BEEF-vdW run on A15 V3Au (Pm-3n) finished: volume = 14.5 Å³/atom [expt.: V3Au (Pm-3m): volume 15.57 Å³/atom (diffraction)]
PBEsol run on Ag (Fm-3m), +1.5% biaxial strain in the (110) plane, other dimensions held finished: density of states within about 0.2 eV of the Fermi level = 0.268 states/eV per atom, mean Fermi velocity = 14.07 10⁵ m/s, energy relative to the unstrained cell = 5.716 meV/atom, mean in-plane stress, positive in tension = 3.617 GPa
HSE06 run on BaPRb (No. 216), constrained to the KBaP lattice finished: computed smallest direct gap = 1.866 eV, median energy of the optical transitions = 4.480 eV
vdW-DF3-opt2 run on CTe2 (Cmce) finished: computed smallest direct gap = 1.180 eV
r²SCAN run on Cd2Ni3Pt3 (No. 47), spin-polarized, FM finished: density of states within about 0.2 eV of the Fermi level = 0.658 states/eV per atom, spin polarisation near the Fermi level = -47.54 %, largest spin moment on one atom = 0.764 μB
HSE06 run on Ag6Pd2SbSn3 (No. 25) finished: formation energy = 0.13 eV/atom
PET-OMat-S (machine-learned potential) run on NaYIn2Br6 (R3) finished: lowest optical phonon at the zone centre (negative if imaginary) = 36.52 cm⁻¹
r2SCAN+rVV10 run on CaScSb2 (I4/mmm), +2.4% biaxial strain in the (001) plane finished: density of states within about 0.2 eV of the Fermi level = 0.668 states/eV per atom, mean in-plane stress, positive in tension = 2.057 GPa